First-principles data

Na2Al2SSe3 [C2, no. 5], with the lattice vectors of Ag2Al2SSe3 | HSE06 | calculated E_gap 4.27 eV
MgGa2SiP4 [I-42m, no. 121] | r²SCAN | calculated E_gap 1.80 eV
SrPb5Te6 [C2/m, no. 12], with the lattice vectors of SrCa5Te6 | B1WC | calculated E_gap 1.54 eV
RbH2SI [Pmma] | r2SCAN+D3(BJ)-ATM | calculated E_gap 4.40 eV
La2AuCuGe2 [P3m1, no. 156] | r²SCAN | calculated E_gap 0.00 eV
Lu2PdAg [P4/mmm, no. 123], ε_[110] = +0.5%, uniaxial | LAK | calculated E_gap 0.00 eV
Ti3RhNi2 [P4/mmm, no. 123] | HSE06 | calculated E_gap 0.00 eV
Cd2MgSe2Te [P3m1, no. 156] | HSE06 | calculated E_gap 1.64 eV
Y3Lu3WO12 [R3, no. 146] | HSE06 | calculated E_gap 4.45 eV
MgPb2SnS4 [P2/m, no. 10], ε_[100] = +2.4%, uniaxial | SCAN | calculated E_gap 0.00 eV
NaYO2 [P63/mmc] | HSE06 | calculated E_gap 5.52 eV
TiMoPd [P4/nmm, no. 129] | SCAN | calculated E_gap 0.00 eV
K2TaSBr5 [I4mm, no. 107] | DD-r2SCANH | calculated E_gap 3.85 eV
ordered SrBr1.75Cl0.25 [Pm, no. 6] | HSE06 | calculated E_gap 5.68 eV
FrAgCu2Se2 [C2/m, no. 12], (010)-plane biaxial strain: +2% | HSE06 | calculated E_gap 2.58 eV
RbLiTe [P4/nmm, no. 129] | HSE06 | calculated E_gap 3.08 eV
CuInSn [F-43m, no. 216] | HSE12 | calculated E_gap 0.00 eV
ZrTiS2Se2 [P3m1] | HSE06 | calculated E_gap 0.82 eV
ordered Mg0.4Cd0.6S [R-3m, no. 166], (10-10)-plane biaxial strain: -1% | r²SCAN | calculated E_gap 1.56 eV
LiGaS2 (lithium thiogallate) [I-42d, no. 122], with the lattice vectors of LiInS2 | GW (G₀W₀@r2SCAN) | calculated E_gap 4.24 eV; vs expt.: unstrained LiGaS2 (orthorhombic Pna21): band gap = 4.15 eV (single crystal, optical absorption)
Ga3AlN3As [R3m, no. 160], with the lattice vectors of Ga3AlN3P | optB88-vdW (remark: doubtful: the gap is so narrow that the bands may be crossed or inverted) | calculated E_gap 0.07 eV
ordered BaS0.8Se0.2 [C2/m, no. 12] | HSE06 | calculated E_gap 3.00 eV
Zn2C [P63/mmc, no. 194] | LDA | calculated E_gap 0.00 eV
MgTiF6 [Fm-3m] | HSE06 | calculated E_gap 6.94 eV